CuFeBi (P4/nmm) / LDA / density of states within about 0.2 eV of the Fermi energy 0.517 states/eV per atom / spin polarization around the Fermi energy -18.15 % / largest local magnetic moment (spin contribution) 2.311 Bohr magnetons / orbital magnetic moment of the most magnetic element 0.120 Bohr magnetons
Mn7CuO8 (P4/mmm), same cell size and shape as Mg7CuO8 / r2SCAN / transverse acoustic velocity vT in polycrystalline form 2.897 km s⁻¹ / elastic-constant Debye temperature TD 463.8 K
Mn2Co3Zn (P-3m1) / r2SCAN / density of states within about 0.4 eV of the Fermi energy 0.907 states/eV per atom / spin polarization around the Fermi energy -25.17 % / largest local magnetic moment (spin contribution) 3.269 Bohr magnetons
In4GaN5 (R-3m) / PBEsol / theoretical direct band gap 0.292 eV [measured: Ga0.2In0.8N (alloy, P63mc): band gap 0.98 eV (film, 10 K, photoluminescence)]
Ni4In5 (I4/mmm) / HISS / density of states within about 0.2 eV of the Fermi energy 0.277 states/eV per atom
TiAu4 (I4/m), (001) biaxial strain, ε = -2% / r2SCAN+rVV10+SOC (remark: doubtful: the average over energy may be far from the value at the Fermi level itself, and can even change the other way) / density of states within about 0.2 eV of the Fermi energy 0.558 states/eV per atom
In5AsSb4 (R3m) / PBEsol / density of states within about 0.2 eV of the Fermi energy 0.046 states/eV per atom
PbBi2S4 (R-3m), -1% biaxial strain in the (0001) plane / rev-vdW-DF2 / cell volume per atom 25.9 A^3/atom [measured: unstrained PbBi2S4 (Pnma): volume 25.03 Å³/atom (diffraction)]